{"formula": "Ga2Al3As5", "sg": "I-4m2", "xc": "rVV10", "cell volume per atom [Å³ per atom]": 24.1}
{"formula": "Li3As", "sg": "Fm-3m", "xc": "GGA-PBEsol", "cell volume per atom [Å³ per atom]": 14.0, "experiment": "Li3As (P63/mmc): volume = 16.27 Å³/atom (diffraction)"}
{"formula": "YCu2Al3", "sg": "P6/mmm", "xc": "GGA-PBEsol", "cell volume per atom [Å³ per atom]": 16.2}
{"formula": "In4BP2Sb3", "sg": "R3m", "xc": "PET-OMAD-S (machine-learned potential)", "cell volume per atom [Å³ per atom]": 27.2}
{"formula": "Al8C2S7O", "sg": "Cm", "xc": "MACE-MPA-0+D3(BJ) (machine-learned potential)", "cell volume per atom [Å³ per atom]": 18.2}
{"formula": "Zn2SnSiAs4", "sg": "I-42m", "case": "at 0.5 GPa", "xc": "HSE06", "cell volume per atom [Å³ per atom]": 23.3}
{"formula": "ordered Sc0.6In0.2Ga0.2N", "sg": "Imm2", "xc": "r²SCAN", "cell volume per atom [Å³ per atom]": 11.3}
{"formula": "ordered Rb0.5Na0.5ZnP", "sg": "P-3m1", "xc": "GGA-PBEsol", "cell volume per atom [Å³ per atom]": 22.5}